Computed values

1. SrMgO4 [C2], biaxially strained by +1% in the (100) plane: MACE-MPA-0 (machine-learned potential) mean atomic volume 12.8 Å3/atom
2. C12H4P2Se2 [P-1], pressure: 6 GPa: HSE06+D3 theoretical Eg (direct) 0.722 eV
3. GdAu2Si2 [P4/nmm]: HISS near-Fermi-level density of states (DOS, window half-width ≈ 0.2 eV) 0.215 states/eV per atom, spin polarization around the Fermi energy 4.55 %, highest spin magnetic moment among all atomic sites 7.099 Bohr magnetons
4. TaTi2SiC4 [P3m1], biaxially strained by -3% in the (10-10) plane: HISS mean atomic volume 12.0 Å3/atom
5. ScAg5 [C2/m], biaxially strained by +2% in the (010) plane: r2SCAN mean atomic volume 18.0 Å3/atom
6. Nb [Im-3m], -1% uniaxial strain along [001]: BEEF-vdW near-Fermi-level density of states (DOS, window half-width ≈ 0.2 eV) 1.600 states/eV per atom, average Fermi velocity 5.338 10⁵ m/s, E_strained − E_unstrained 0.811 meV atom⁻¹, uniaxial normal stress (compression negative) -1.414 GPa
7. ZrRu2N [P4/nmm], at the lattice parameters of ZrNb2N: r2SCAN (remark: doubtful) Hill-averaged shear modulus GH 64.43 GPa, Young's modulus (Voigt–Reuss–Hill average) 160.4 GPa, stiffness matrix element C11 200.9 GPa, stiffness matrix element C12 50.69 GPa, stiffness matrix element C13 78.96 GPa, stiffness matrix element C33 132.8 GPa
8. Ni4CuAgIn6 [P2/m], +1.6% [100] uniaxial strain: r2SCAN a 5.342 Å, unit cell dimension b 8.841 Å, lattice constant c 5.327 Å, density ρ 8.299 g cm⁻³, average nearest-neighbor distance ⟨dNN⟩ 2.650 Å, shortest center-to-vertex distance in the In coordination polyhedron 2.633 Å
9. C5H5Cl3Hf [P21/m], pressure: 1.5 GPa: r2SCAN+D3(BJ) theoretical band-gap energy 3.93 eV
10. In3BP4 [Amm2]: r2SCAN heat of formation -0.10 eV per atom
11. RbB3S5 [P1]: HSE06 theoretical Eg (direct) 3.621 eV
12. TaAg8 [I4/mmm]: EAM (force field) lowest zone-center optical phonon frequency (negative if imaginary) -33.93 cm-1
13. YTlSe2 [R-3m]: r2SCAN stiffness matrix element C33 73.76 GPa, stiffness matrix element C44 27.01 GPa, Poisson's ratio (Hill) 0.255, longitudinal sound speed in the polycrystalline material 3.468 km/s, aggregate shear-wave velocity VS 1.989 km/s, Debye temperature from elastic constants 213.8 K
14. Mn4Ni3Al [Immm]: MACE-MPA-0 (machine-learned potential) (remark: doubtful: it relaxed to a cell whose proportions differ from the given one's by over 8%) mean atomic volume 11.6 Å3/atom
15. Ca2Sn3O8 [C2/m]: r2SCAN theoretical band-gap energy 3.22 eV
16. MgFeRh4Al2 [P4/mmm]: r2SCAN near-Fermi-level density of states (DOS, window half-width ≈ 0.2 eV) 0.173 states/eV per atom, spin polarization around the Fermi energy 1.46 %, Hill-averaged shear modulus GH 110.2 GPa, Young's modulus (Voigt–Reuss–Hill average) 277.9 GPa, stiffness matrix element C11 345.0 GPa, stiffness matrix element C12 115.6 GPa
17. HfVPt2Se8 [P2/m], opposite spins on successive (100) layers: HSE06+D3(BJ) theoretical band-gap energy 0.00 eV
18. AgScInAl [Pmmm]: PET-OMAD-S (machine-learned potential) heat of formation -0.33 eV per atom
19. TiAg2Al [Fm-3m]: HISS mean atomic volume 16.4 Å3/atom
20. β-PdCu: rSCAN near-Fermi-level density of states (DOS, window half-width ≈ 0.2 eV) 0.817 states/eV per atom, average Fermi velocity 3.439 10⁵ m/s
21. double perovskite Cs2NaYBr6: PET-OMat-S (machine-learned potential) mean atomic volume 38.0 Å3/atom; vs expt.: volume = 36.12 Å³/atom (diffraction)
22. cotunnite (PbCl2), +1.5% [010]/[100] shear strain: PBEsol (remark: without LO-TO splitting) ω_max(Γ) 220 cm-1
23. ZnGeSb [P-3m1]: r2SCAN near-Fermi-level density of states (DOS, window half-width ≈ 0.2 eV) 0.172 states/eV per atom
24. Mn2RhSe4 [C2/m], parallel magnetic moments: HSE06 highest spin magnetic moment among all atomic sites 4.067 Bohr magnetons
25. La3CuPbSe7 [P63]: r2SCAN electron band mass 0.45 m₀
26. Cd8SeS3Te4 [Pm], pressure: 2 GPa: HSE06 a 7.555 Å, unit cell dimension b 4.361 Å, lattice constant c 14.52 Å, density ρ 5.585 g cm⁻³, average nearest-neighbor distance ⟨dNN⟩ 2.628 Å, shortest center-to-vertex distance in the S coordination polyhedron 2.514 Å
27. SiO2 [P6322], [1-100] axis strained by -3%, remaining dimensions unchanged: HSE06 average nearest-neighbor distance ⟨dNN⟩ 1.605 Å, shortest center-to-vertex distance in the O coordination polyhedron 1.602 Å, distance from O to its farthest first-shell neighbor 1.610 Å
28. Hf3Mo2C2N3 [R3m], pressure: 2.5 GPa: LDA theoretical band-gap energy 0.00 eV
29. In9SnBi2 [P4/mmm], +1% biaxial strain in the (001) plane, other dimensions held: r2SCAN near-Fermi-level density of states (DOS, window half-width ≈ 0.4 eV) 0.492 states/eV per atom
30. Mn3B [I-42m]: SOGGA near-Fermi-level density of states (DOS, window half-width ≈ 0.4 eV) 1.165 states/eV per atom
31. CaLaCuS3 [Cmcm]: MACE-MPA-0 (machine-learned potential) mean atomic volume 22.7 Å3/atom
32. rock-salt InP, biaxially strained by -0.5% in the (001) plane: HSE06 theoretical band-gap energy 0.00 eV; vs expt.: unstrained InP (cubic (-43m), F-43m): band gap = 1.35 eV